DFT results

1. Fe6PtPd in C2/m, C2/m order: EAM (force field) transverse speed of sound in a polycrystal 1.996 km/s, elastic Debye temperature 290.2 K
2. D019 Fe₃Sn in P6₃/mmc: MS-PBEl net moment 1.88 μB per atom [experimental value: saturation moment per atom = 1.7 μB (single crystal, 2 K, SQUID magnetometry)]
3. GeN in Pnnm: HSE06 hybrid DFT (remark: doubtful: the cell may not be fully relaxed) density 4.949 g/cm³, lattice constant a 4.945 Å
4. AlAuB4 in P6/mmm: r2SCAN meta-GGA energy of formation 0.26 eV per atom
5. K₂H₄CoTe₂O₁₀ in P-1: DFT (PBEsol) (remark: doubtful) onset of strong absorption (10 per μm) 0.907 eV, reflectance at 589 nm 6.015 %, refractive index at 589 nm 1.570, extinction coefficient at 193 nm 0.551
6. hafnium carbide Hf₃C₂ in P-3m1: r2SCAN meta-GGA volume 14.9 Å³ per atom
7. ordered GaSe₀.₆₂₅S₀.₃₇₅ in P3m1, at 2 GPa: DD-r²SCANH theoretical smallest direct gap 2.251 eV
8. ordered Mo₀.₅W₀.₅Co₂Ni in Cmmm, ε_biax = +2.4% in the (010) plane, all other strains zero: v2-sregTM density of states within about 0.2 eV of the Fermi level 1.198 states/eV per atom
9. tantalum platinum germanide TaPtGe in P2₁/m: DFT-LDA (remark: doubtful: it includes the strain energy of another functional's geometry) energy of formation -0.40 eV per atom
10. TaNi3 in Pmmn, -1.5% biaxial strain in the (001) plane, other dimensions held: r2SCAN meta-GGA mean distance to the nearest neighbour 2.481 Å, shortest distance from Ta to its first shell of neighbours 2.498 Å, longest distance from Ta to its first shell of neighbours 2.603 Å
11. SrMgAl3 in I-4m2: HSE06 hybrid DFT theoretical band gap 0.00 eV
12. In5Sn2 in C2/m: MACE-MPA-0 (machine-learned potential) (remark: doubtful: it relaxed to a cell whose proportions differ from the given one's by over 8%; without LO-TO splitting) top optical phonon 93 cm⁻¹
13. TiSn₃S₆Se₂ in C2: r2SCAN meta-GGA energy of formation -0.67 eV per atom
14. LaAuO2 in Pnnm, +1.5% biaxial strain in the (010) plane: DFT (PBEsol) energy relative to the unstrained cell 3.650 meV/atom, mean in-plane stress, positive in tension 2.368 GPa
15. NbWGe₂Si₂ in C2/m, at 10 GPa: DFT (PBEsol) theoretical band gap 0.00 eV
16. calcium silver bismuth antimonide Ca₂Ag₈BiSb in P-4m2: DFT-LDA theoretical band gap 0.00 eV
17. SrAuO2 in P4/mmm: LDA+U density of states within about 0.2 eV of the Fermi level 0.120 states/eV per atom
18. hafnium tantalum aluminum carbide Hf₃TaAl₂C₂ in P-3m1: r2SCAN meta-GGA lattice constant a 3.214 Å, lattice constant c 28.41 Å, density 10.38 g/cm³, mean distance to the nearest neighbour 2.409 Å
19. C₄H₁₂Br₄FeP in F-43m, at 1 GPa: HISS theoretical band gap 3.55 eV
20. Ti3CoPt2Si3 in P3m1, -2% biaxial strain in the (0001) plane: OFR2 theoretical band gap 0.00 eV
21. Sn2Ge2Pb3 in R3m: r2SCAN meta-GGA energy of formation 0.16 eV per atom
22. calcium chromium oxide Ca₃Cr₂O₇ in I4/mmm: CHGNet 0.3.0 (machine-learned potential) (remark: not the ground state) shear modulus (Hill average) 39.64 GPa, Young's modulus (Hill average) 107.3 GPa, elastic constant C11 146.6 GPa, elastic constant C12 95.99 GPa, elastic constant C13 112.8 GPa, elastic constant C33 181.1 GPa
23. indium zinc tin selenide In₂ZnSnSe₄ in I-42m: HSE12 volume 27.1 Å³ per atom
24. RuCo in Pmma: PET-OMat-S (machine-learned potential) shear modulus (Hill average) 126.0 GPa, Young's modulus (Hill average) 319.4 GPa, Poisson's ratio (Hill average) 0.268, longitudinal speed of sound in a polycrystal 6.020 km/s, transverse speed of sound in a polycrystal 3.389 km/s, elastic Debye temperature 488.8 K
25. Mn3Ir4 in I4/mmm: MACE-MPA-0 (machine-learned potential) elastic constant C44 137.9 GPa, Poisson's ratio (Hill average) 0.222, longitudinal speed of sound in a polycrystal 4.678 km/s, transverse speed of sound in a polycrystal 2.796 km/s, elastic Debye temperature 389.5 K
26. intermetallic Pt₂NiCu₉ in Cmmm: HSE06 hybrid DFT density of states within about 0.4 eV of the Fermi level 0.286 states/eV per atom
27. NpPSe in P4/nmm: DFT-LDA volume 19.2 Å³ per atom
28. intermetallic V₂CrFe in Fm-3m: r²SCAN+rVV10 density of states within about 0.2 eV of the Fermi level 0.339 states/eV per atom, mean Fermi velocity 3.443 10⁵ m/s
29. CuIn₃P₂Te₂ in P-4m2: DFT-LDA volume 27.0 Å³ per atom
30. ordered RbNaAgSb₀.₅P₀.₅ in Pm: PET-MAD-S 1.6+D3(BJ) (machine-learned potential) shear modulus (Hill average) 9.65 GPa, Young's modulus (Hill average) 25.78 GPa, Poisson's ratio (Hill average) 0.336, longitudinal speed of sound in a polycrystal 2.999 km/s, transverse speed of sound in a polycrystal 1.492 km/s, elastic Debye temperature 164.1 K
31. Ga₂Si₂Se₇ in C2/m: r2SCAN meta-GGA energy of formation -0.30 eV per atom
32. BaHfSb₂O₈ in C2/m: DFT-LDA mean electron mass 0.45 electron masses